At the r2SCAN level, CuSCN (space group P63mc) shows an enthalpy of formation of 0.14 eV per atom.
According to HSE06, ZrBrCl (space group Pnma) has a theoretical E_g^dir of 1.27 eV.
At the r²SCAN+D4 level, PClF2 (space group Pnma) shows a V/N of 20.8 A^3/atom.
At the PBE level, Mg3Au2In2 (space group I4/mmm) shows a V/N of 21.1 A^3/atom.
According to HSE06, YGaWO6 (space group P312) has a theoretical VBM–CBM gap of 4.32 eV.
At the r²SCAN+rVV10 level, Cs2Na2Al3Cl13 (space group P1) shows a V/N of 28.1 A^3/atom.
According to r2SCAN, LuScFe3Co (space group P63mc) has a crystallographic density D_x of 8.20 g/cm3, an energy above the lowest-energy combination of other phases of 25 meV atom⁻¹, a cohesive energy of 4.69 eV per atom and a DOS at the Fermi level of 0.31 per eV per atom.
According to r2SCAN, SrCaPd (space group F-43m) has a V/N of 31.8 A^3/atom.
According to r2SCAN, WCrReP (space group I-42m) has a magnetization M of 0.00 μB per atom.
According to an optimally tuned hybrid (PBE-based, with a spin-orbit correction), Mg2AlTaO6 (space group R3) has a theoretical direct–fundamental bandgap difference (optimally tuned hybrid functional) of 0.01 eV.
At the r2SCAN level, delafossite AgCrO2 shows a V/N of 11.9 A^3/atom. Measurements on it find a volume of 11.90 Å³/atom (diffraction).
At the HSE06 level, SrSiF6 (space group R-3m) shows a theoretical VBM–CBM gap of 10.07 eV.
According to r²SCAN+rVV10, GeH4 (space group R-3m) has a magnetization M of 0.00 μB per atom.
At the r²SCAN+D4 level, the PON (010) surface (space group Pca21) shows a surface energy of 0.13 J m⁻².
At the PBE level, LaGaSb2 (space group C2221) shows a magnetization M of 0.00 μB per atom.
At the r²SCAN+rVV10 level, CsMgP (space group P4/nmm) (gap: HSE06, wavelength: 589, thickness: 500) shows a theoretical E_P at the smallest direct gap of 0.00 eV.
At the r2SCAN level, NdMnNiGe2 (space group P42/mmc) shows an enthalpy of formation of -0.65 eV per atom.
At the r2SCAN level, Na2PbO3 (space group C2/c) shows a crystallographic density D_x of 6.56 g/cm3, an energy above the lowest-energy combination of other phases of 41 meV atom⁻¹ and a cohesive energy of 3.70 eV per atom.
According to HSE06, NiP2 (space group R-3) has a theoretical VBM–CBM gap of 0.99 eV. Experiment gives NiP2 (monoclinic, C2/c) a band gap of 0.5 eV (polycrystal, thermal gap extrapolated to 0 K, resistivity vs temperature).
According to r²SCAN+U, CrCl (space group P4/nmm) has an enthalpy of formation of -0.55 eV per atom.
At the r2SCAN level, LaScNiP2 (space group P63mc) shows an enthalpy of formation of -1.49 eV per atom.
According to r2SCAN, Mn4Co4SiP3 (space group Pm) has a magnetization M of 1.12 μB per atom.
According to PBE, MnPdAu (space group I4mm) has a magnetization M of 0.00 μB per atom.
According to vdW-DF3-opt2, GeSb4Te4 (space group P-3m1) has a V/N of 30.9 A^3/atom.
At the r2SCAN level, Mn4SeS3 (space group Imm2) shows an enthalpy of formation of -1.04 eV per atom.
At the r2SCAN level, V2Ru4GaAs (space group P4/mmm) shows a site magnetic moment (max.) of 1.08 Bohr magnetons, a magnetic polarization J of 0.22 T, a magnitude of the spin polarization at the Fermi level of 93 % and a min(E_non-FM) − E_FM of 8 meV per magnetic atom.
At the r2SCAN level, Na2OsSbO6 (space group C2/m) shows a site magnetic moment (max.) of 1.33 Bohr magnetons, a magnetic polarization J of 0.00 T and a min(E_non-FM) − E_FM of -40 meV per magnetic atom.
At the r2SCAN level, K4VSb3O12 (space group R-3m) shows an enthalpy of formation of -1.89 eV per atom.
According to r²SCAN+rVV10, Y2TcO4 (space group Cmce) has an enthalpy of formation of -3.01 eV per atom.
According to r²SCANh, TlSr2TaO6 (space group C2/m) has an enthalpy of formation of -2.67 eV per atom.
At the r2SCAN level, KPdO2(NO3) (space group P3) shows a magnetization M of 0.00 μB per atom.
At the r2SCAN level, Na5MnS4 (space group P-42m) shows an enthalpy of formation of -0.99 eV per atom.